r²SCAN+D3(BJ) gives TaNb$_2$MoS$_8$ (P$\bar{6}$m2, No. 187) a near-Fermi-level density of states (DOS, window half-width ≈ 0.4 eV) of 0.509 states/eV per atom.

rev-vdW-DF2 gives ordered Ni$_5$Sn$_{0.5}$Si$_{0.5}$Se$_2$ (Cmmm, No. 65) (uniaxial strain ε = -0.8% along [001]) a near-Fermi-level density of states (DOS, window half-width ≈ 0.4 eV) of 0.610 states/eV per atom, an E(ε) − E(0) of 0.345 meV per atom and a σ$_{uniaxial}$ (tensile > 0) of -1.038 GPa.

DFT-PBEsol predicts that CdSnP2 (Pmn21) (remark: doubtful: it relaxed to a cell whose proportions differ from the given one's by over 8%) has a near-Fermi-level density of states (DOS, window half-width ≈ 0.4 eV) of 0.073 states/eV per atom and an energy relative to the I$\bar{4}$2d ordering of 55.32 meV per atom.

DFT-PBEsol predicts that Ga2Al4As3N3 (P3m1) has a near-Fermi-level density of states (DOS, window half-width ≈ 0.4 eV) of 0.132 states/eV per atom.

rev-vdW-DF2 gives Pt$_3$PdSe$_8$ (R$\bar{3}$m, No. 166) (+5.4% [11$\bar{2}$0]/[0001] shear strain) a near-Fermi-level density of states (DOS, window half-width ≈ 0.4 eV) of 0.218 states/eV per atom, an E(ε) − E(0) of 0.968 meV per atom and a σ$_{shear}$ of 0.250 GPa.

DFT-r2SCAN gives Mn2PtAl3 (Pmmm) (spins up-up-down-down) (remark: doubtful: it relaxed to a cell whose proportions differ from the given one's by over 8%) a near-Fermi-level density of states (DOS, window half-width ≈ 0.4 eV) of 0.484 states/eV per atom and a maximum spin magnetic moment on a single atom of 3.011 μB.

vdW-DF-C09 predicts that Ti$_5$CrMn$_6$ (Immm, No. 71) has a near-Fermi-level density of states (DOS, window half-width ≈ 0.4 eV) of 0.935 states/eV per atom.

r²SCAN+rVV10 gives Ti$_5$Ni$_6$Cu (Immm, No. 71) a near-Fermi-level density of states (DOS, window half-width ≈ 0.4 eV) of 0.909 states/eV per atom.

DFT-r2SCAN gives ordered Hf$_{0.25}$Zr$_{0.75}$P (P$\bar{3}$m1, No. 164) (ordered P$\bar{3}$m1 structure with 20% unlike-atom pairs) a near-Fermi-level density of states (DOS, window half-width ≈ 0.4 eV) of 0.297 states/eV per atom and an energy relative to the P3m1 ordering of 0.027 meV per atom.

DFT (LDA) predicts that W$_2$Ir$_3$Ru$_3$ (P$\bar{3}$m1, No. 164) (at the lattice parameters of Nb$_2$Ir$_3$Ru$_3$) has a near-Fermi-level density of states (DOS, window half-width ≈ 0.4 eV) of 0.601 states/eV per atom.

OFR2 predicts that Cr$_2$CN (P$\bar{6}$m2, No. 187) has a near-Fermi-level density of states (DOS, window half-width ≈ 0.4 eV) of 0.514 states/eV per atom.

OFR2 predicts that HfZr3Ti3Tl (P3m1) has a near-Fermi-level density of states (DOS, window half-width ≈ 0.4 eV) of 1.155 states/eV per atom.

EV93 predicts that Ti$_3$Ru$_4$Ge$_4$ (Immm, No. 71) (at the lattice parameters of Hf$_3$Ru$_4$Ge$_4$) has a near-Fermi-level density of states (DOS, window half-width ≈ 0.4 eV) of 0.842 states/eV per atom.

DFT-r2SCAN gives Rh$_2$Co (C2/m, No. 12) a near-Fermi-level density of states (DOS, window half-width ≈ 0.4 eV) of 1.112 states/eV per atom, a spin polarisation near the Fermi level of -8.74 % and a maximum spin magnetic moment on a single atom of 2.165 μB.

DFT-PBEsol predicts that ordered Hf$_{0.5}$Zr$_{0.5}$NiGe (Pmn2$_1$, No. 31) (remark: doubtful: the average over energy may be far from the value at the Fermi level itself, and can even change the other way) has a near-Fermi-level density of states (DOS, window half-width ≈ 0.4 eV) of 0.440 states/eV per atom.

SCAN gives CaRhAs (P2$_1$3, No. 198) (at 2 GPa) a near-Fermi-level density of states (DOS, window half-width ≈ 0.4 eV) of 0.304 states/eV per atom.

DFT-HSE06 predicts that Mg$_4$Au$_8$Al$_3$Si (Pm$\bar{3}$m, No. 221) has a near-Fermi-level density of states (DOS, window half-width ≈ 0.4 eV) of 0.228 states/eV per atom.

PBEsol+SOC gives UCo$_3$ (R$\bar{3}$m, No. 166) ((0001) biaxial strain, ε = +3%) a near-Fermi-level density of states (DOS, window half-width ≈ 0.4 eV) of 1.836 states/eV per atom.

rVV10 gives C$_{10}$H$_8$Cl$_2$AgI$_2$N$_2$ (P$\bar{1}$, No. 2) a near-Fermi-level density of states (DOS, window half-width ≈ 0.4 eV) of 0.113 states/eV per atom.

OFR2 gives Zr$_4$Co$_3$NiSi$_4$ (Pm, No. 6) (+0.75% [010]/[001] shear strain) a near-Fermi-level density of states (DOS, window half-width ≈ 0.4 eV) of 0.686 states/eV per atom.

r²SCAN+D3(BJ)-ATM+SOC gives C$_{10}$H$_6$Br$_2$AgI$_4$N$_2$ (P$\bar{1}$, No. 2) (at 1 GPa) (remark: doubtful: the average over energy may be far from the value at the Fermi level itself, and can even change the other way) a near-Fermi-level density of states (DOS, window half-width ≈ 0.4 eV) of 0.116 states/eV per atom.

mBEEF predicts that hematophanite (Pb$_4$Fe$_3$O$_8$Cl) (at 12 GPa) has a near-Fermi-level density of states (DOS, window half-width ≈ 0.4 eV) of 0.180 states/eV per atom, a spin polarisation near the Fermi level of -60.10 % and a maximum spin magnetic moment on a single atom of 3.999 μB. In experiments on Pb4Fe3O8Cl (P4/mmm) at ambient pressure, the ordered moment is 3.94 μB (for Fe, 10 K, neutron powder diffraction).

DFT (LDA) gives Cu$_2$NCl (P$\bar{6}$m2, No. 187) a near-Fermi-level density of states (DOS, window half-width ≈ 0.4 eV) of 0.872 states/eV per atom and a maximum spin magnetic moment on a single atom of 0.000 μB.

MS-PBEl gives La$_4$Bi$_3$Te (Pmmm, No. 47) a near-Fermi-level density of states (DOS, window half-width ≈ 0.4 eV) of 0.346 states/eV per atom.